Simulation summary

Compound  Symmetry  Case  Functional  Remark  Result  lab value
V2CoMg  F-43m  -  BEEF-vdW  -  lowest optical phonon at the zone centre (negative if imaginary) 177.2 cm⁻¹  -
KNa2YCl6  R3  +3% biaxial strain in the (0001) plane  MVS  -  calculated smallest direct gap 6.279 eV  -
Sc<sub>4</sub>AgGa<sub>2</sub>In  No. 166  at 16 GPa  v2-sregTM  -  density of states within about 0.2 eV of the Fermi level 0.806 states/eV per atom  -
TlAgMnSnCl6  R3  -  PBEsol+DMFT  -  largest lasting moment of a d shell in the paramagnet 4.856 μB; largest instantaneous moment of a d shell 4.871 μB  -
C<sub>5</sub>FeS<sub>5</sub>  No. 15  -  EV93  -  electron effective mass 3.62 electron masses  -
GdScO3  P63/mmc  -  MACE-MPA-0 (machine-learned potential)  -  formation energy -3.65 eV per atom  -
C<sub>2</sub>H<sub>5</sub>Cl  No. 14  at 3 GPa  HSE06+D3(BJ)  -  volume 8.5 Å³ per atom  C2H5Cl (P21/c) at ambient pressure: volume = 10.85 Å³/atom (100 K, diffraction)
C2H12F6N6Ti  C2/m  at 2 GPa  vdW-DF-cx  -  calculated smallest direct gap 2.617 eV  -
SrMnIn<sub>3</sub>  No. 221  -1% uniaxial strain along [001]  DFT-HSE06  -  magnetic moment 0.00 μB per atom  -
Ir3Cd7  Im-3m  -0.5% biaxial strain in the (111) plane  CHGNet 0.3.0 (machine-learned potential)  -  volume 20.8 Å³ per atom  -
Li<sub>2</sub>CN<sub>2</sub>  No. 139  +0.5% biaxial strain in the (001) plane  DFT-PBEsol  -  electron effective mass 0.75 electron masses  -
Al4P3Sb  P-4m2  -  BEEF-vdW  -  volume 23.0 Å³ per atom  -
zinc-blende GaN  -  -  DFT-r2SCAN  -  volume 11.4 Å³ per atom  GaN (P63mc): volume = 11.52 Å³/atom (diffraction)
HgPbF<sub>6</sub>  No. 147  -  WC  doubtful: it includes the strain energy of another functional's geometry  formation energy -1.64 eV per atom  -
Nb6AlIn  Pm-3  -  PET-MAD-S 1.6 (machine-learned potential)  -  longitudinal speed of sound in a polycrystal 4.930 km/s; transverse speed of sound in a polycrystal 2.382 km/s; elastic Debye temperature 303.1 K  -
wurtz-stannite Cu<sub>2</sub>ZnSiS<sub>4</sub>  -  +1.5% uniaxial strain along [001], other dimensions held  MACE-MPA-0 (machine-learned potential)  -  energy relative to the unstrained cell 1.830 meV/atom; uniaxial stress, positive in tension 2.090 GPa  -
Sr<sub>2</sub>AuZn  No. 11  -  DFT (LDA)  doubtful: it includes the strain energy of another functional's geometry  formation energy -0.40 eV per atom  -
AuZn2  Immm  -  PET-OMat-S (machine-learned potential)  doubtful  shear modulus (Hill average) 17.99 GPa; Young's modulus (Hill average) 50.64 GPa; Poisson's ratio (Hill average) 0.407; longitudinal speed of sound in a polycrystal 3.176 km/s; transverse speed of sound in a polycrystal 1.256 km/s; elastic Debye temperature 168.5 K  -
CrNi<sub>3</sub>  No. 47  +1.5% biaxial strain in the (001) plane  DFT-r2SCAN  -  density of states within about 0.2 eV of the Fermi level 1.109 states/eV per atom; mean Fermi velocity 2.195 10⁵ m/s; spin polarisation near the Fermi level 13.16 %; largest spin moment on one atom 2.529 μB; energy relative to the unstrained cell 6.987 meV/atom; mean in-plane stress, positive in tension 5.360 GPa  -
NbRu<sub>4</sub>Al  No. 216  -  RPA@r2SCAN  -  formation energy 0.02 eV per atom  -
open-framework Si (Si24)  -  +1.6% uniaxial strain along [001]  GFN1-xTB (tight binding)  -  hole mass (harmonic mean over directions) 0.448 m_e; energy relative to the unstrained cell 1.746 meV/atom; uniaxial stress, positive in tension 1.469 GPa  unstrained Si (phase not stated): hole mass = 0.16 m_e (smallest effective mass)
Y<sub>4</sub>C<sub>3</sub>  No. 220  at 1.5 GPa  DFT-HSE06  -  calculated smallest direct gap 1.098 eV  -
Ta<sub>5</sub>W<sub>3</sub>  No. 123  -1.6% uniaxial strain along [001]  PET-OMAD-S (machine-learned potential)  -  volume 16.8 Å³ per atom  -
LiCa<sub>2</sub>AlSe<sub>4</sub>  No. 82  -  sX-LDA  -  volume 27.2 Å³ per atom  -
Li<sub>4</sub>Co<sub>7</sub>O<sub>16</sub>  No. 4  -  DFT-PBEsol  -  bulk modulus 116 GPa  -
BAlN<sub>2</sub>  No. 29  -  DFT (LDA)  -  volume 7.7 Å³ per atom  -
BaAg<sub>2</sub>GeSi  No. 107  -  DFT-r2SCAN  -  density of states within about 0.2 eV of the Fermi level 0.359 states/eV per atom  -
CoNiSi<sub>2</sub>  No. 4  +2.4% biaxial strain in the (010) plane  DFT-r2SCAN  -  longest distance from Ni to its first shell of neighbours 2.804 Å; strain normal to the (010) plane -1.941 %  -
In<sub>2</sub>AlGa<sub>2</sub>P<sub>4</sub>As  No. 8  -1.2% uniaxial strain along [100]  DFT-HSE06  -  volume 22.7 Å³ per atom  -
Pb<sub>2</sub>ZnS<sub>3</sub>  No. 71  -  LAK  doubtful  hole mass (harmonic mean over directions) 0.331 m_e  -
CaFeSb<sub>2</sub>O<sub>6</sub>  No. 146  -  DFT-PBEsol  -  elastic constant C44 50.87 GPa; largest spin moment on one atom 3.637 μB; transverse speed of sound in a polycrystal 2.369 km/s; elastic Debye temperature 334.7 K  -
H<sub>4</sub>CrO<sub>2</sub>Cl<sub>2</sub>  No. 12  spins parallel  DFT-HSE06  -  calculated band gap 3.49 eV  -